- PbCa2BaCl8 in No. 10: r²SCAN+rVV10 shifted to the HSE06 gap n(0) 1.76, ε∞ 3.09, RI at 589 nm 1.79, long-wavelength birefringence 0.032, optical anisotropy Δn (589 nm) 0.033, νd 32
- lanthanum nickel manganese oxide in No. 12: r²SCAN+U shifted to the HSE06 gap n(0) 2.38, ε∞ 5.68, RI at 589 nm 2.53, long-wavelength birefringence 0.049, optical anisotropy Δn (589 nm) 0.058, νd 11
- ErTbRb2Se4 in No. 10: r²SCAN+rVV10 shifted to the HSE06 gap n(0) 2.27, ε∞ 5.16, RI at 589 nm 2.41, long-wavelength birefringence 0.106, optical anisotropy Δn (589 nm) 0.147, direct-transition absorption onset at α = 1 × 10⁴ cm⁻¹ 3.47 eV
- RhSbSe in No. 198: r²SCAN shifted to the HSE06 gap n(0) 4.23, ε∞ 17.9, RI at 589 nm 6.12, direct-transition absorption onset at α = 1 × 10⁴ cm⁻¹ 1.53 eV, calculated absorption onset relative to the band gap 0.34 eV, direct-transition absorption onset at α = 10 × 10⁴ cm⁻¹ 1.59 eV
- MoPaSc2O8 in No. 65: r²SCAN shifted to the HSE06 gap n(0) 2.22, ε∞ 4.91, RI at 589 nm 2.33, long-wavelength birefringence 0.163, optical anisotropy Δn (589 nm) 0.142, direct-transition absorption onset at α = 1 × 10⁴ cm⁻¹ 2.33 eV
- CeSrNa2O4 in No. 10: r²SCAN shifted to the HSE06 gap n(0) 1.84, ε∞ 3.39, RI at 589 nm 1.88, long-wavelength birefringence 0.167, optical anisotropy Δn (589 nm) 0.184, νd 29
- SrB2O4 in Pbcn: r²SCAN shifted to the HSE06 gap n(0) 1.61, ε∞ 2.59, RI at 589 nm 1.62, long-wavelength birefringence 0.101, optical anisotropy Δn (589 nm) 0.105, νd 73 [experiment: refractive index = 1.66 (powder, at 589 nm, greatest principal value, grain immersion)]
- VAlSc2O6 in No. 146: r²SCAN+U shifted to the HSE06 gap n(0) 2.00, ε∞ 3.99, RI at 589 nm 2.04, long-wavelength birefringence 0.060, optical anisotropy Δn (589 nm) 0.064, νd 34
- NbTaMgBa3O9 in No. 156: r²SCAN shifted to the HSE06 gap n(0) 2.07, ε∞ 4.27, RI at 589 nm 2.11, long-wavelength birefringence 0.021, optical anisotropy Δn (589 nm) 0.023, νd 32
- V2U2Cs4O13 in No. 59: r²SCAN shifted to the HSE06 gap n(0) 1.86, ε∞ 3.45, RI at 589 nm 1.90, long-wavelength birefringence 0.050, optical anisotropy Δn (589 nm) 0.062, νd 27
- PuSBr in No. 59: r²SCAN+rVV10 shifted to the HSE06 gap n(0) 2.14, ε∞ 4.57, RI at 589 nm 2.23, long-wavelength birefringence 0.150, optical anisotropy Δn (589 nm) 0.194, νd 14
- PaScBa2O6 in No. 225: r²SCAN shifted to the HSE06 gap n(0) 1.97, ε∞ 3.88, RI at 589 nm 2.00, νd 44, direct-transition absorption onset at α = 1 × 10⁴ cm⁻¹ 6.05 eV, calculated absorption onset relative to the band gap 0.63 eV
- lanthanum fluoride molybdate in No. 12: r²SCAN shifted to the HSE06 gap n(0) 1.81, ε∞ 3.26, RI at 589 nm 1.84, long-wavelength birefringence 0.077, optical anisotropy Δn (589 nm) 0.083, νd 32
- Tl2SiSe2S in No. 12: r²SCAN+rVV10 shifted to the HSE06 gap n(0) 2.74, ε∞ 7.49, RI at 589 nm 3.10, long-wavelength birefringence 0.206, optical anisotropy Δn (589 nm) 0.322, direct-transition absorption onset at α = 1 × 10⁴ cm⁻¹ 2.29 eV
- Ac2PH2Cl in No. 164: r²SCAN shifted to the HSE06 gap n(0) 2.55, ε∞ 6.50, RI at 589 nm 2.79, long-wavelength birefringence 0.090, optical anisotropy Δn (589 nm) 0.115, direct-transition absorption onset at α = 1 × 10⁴ cm⁻¹ 2.62 eV
- C2H8Br2N2Zn in No. 46: r²SCAN+rVV10 shifted to the HSE06 gap n(0) 1.74, ε∞ 3.01, RI at 589 nm 1.76, long-wavelength birefringence 0.054, optical anisotropy Δn (589 nm) 0.058, νd 42